[PBE+D3(BJ)] hexagonal ReSTe (space group P-6m2): volume = 20 Å³/atom [measured: ReSTe (F-43m): volume = 21.19 Å³/atom (diffraction)]